DFT results

| Compound | Space group | Method | Calculated energy gap [eV] | experiment |
|---|---|---|---|---|
| Nb2CdC | R-3m | r2SCAN+rVV10 | 0.00 | - |
| Ag1 P2 | P2$_{1}$/c | r²SCAN | 0.82 | - |
| P2 S6 Zn2 | C2/m | r2SCAN+D4 | 2.53 | band gap 3.5 eV |
| O2 Rb2 | Immm | HSE06 | 3.47 | - |
| half-Heusler LiZnSb | - | DD-r2SCANH with spin-orbit coupling | 0.95 | - |
| PdIn | Pm-3m | PBEsol | 0.00 | band gap 0 eV (B2, a metal, no gap) |
| Li6CaPb2O6 | R-3 | r²SCAN | 2.79 | - |
| Li3 Sn4 | Im$\bar{3}$m | r²SCAN | 0.00 | - |
| Rh3Zn | I4/mmm | r²SCAN | 0.00 | - |
| Rb4PtZnO2 | C2/m | r2SCAN+rVV10 | 0.88 | - |
| Br4 Cl1 O3 Y1 | Pc | HSE06 | 2.96 | - |
| O2 Se1 | P4$_{1}$2$_{1}$2 | HSE06 | 3.87 | - |
| In3 La1 Zn1 | I4mm | r²SCAN | 0.00 | - |
| CrB-type SrSi | Cmcm | r2SCAN+rVV10 | 0.00 | - |
| Au1 Rb1 | Fm$\bar{3}$m | HSE06 | 2.56 | - |
| Ge1 Nb4 Ni1 | P4/mcc | r²SCAN | 0.00 | - |